Calculated properties

NaNbWO6 in Imma | AM05 (remark: doubtful: it includes the strain energy of another functional's geometry) | ΔE_f: -2.3 eV per atom
Ge2N2O in Cmc21, -1.5% uniaxial strain along [001] | vdW-DF-C09 | volume: 13 Å³/atom [experiment: unstrained Ge2N2O (Cmc21): volume = 13.68 Å³/atom (diffraction)]
V3ReS6Se2 in P3m1 | PBE+D3(BJ) | volume: 17 Å³/atom
Ba2ScTaO6 in P4/mmm | rSCAN | calculated lowest direct band-gap energy E_dir: 1.619 eV [experiment: Ba2ScTaO6 (Fm-3m): band gap = 4.66 eV (powder, diffuse reflectance)]
AuNi2Sn in Ama2 | DFT-PBE | DOS within ~0.2 eV of E_F: 0.649 states/eV per atom
GeSiO4 in Cmmm, +0.8% uniaxial strain along [100] | DFT-PBEsol (remark: without LO-TO splitting) | highest Γ-point phonon frequency: 864 cm^-1
InPS4 in I-4, at 1 GPa | PBEsol+D3(BJ) | hole effective mass (harmonic mean over directions): 0.811 mₑ
In2BAs3 in P3m1 | DFT-r2SCAN | DOS within ~0.2 eV of E_F: 0.048 states/eV per atom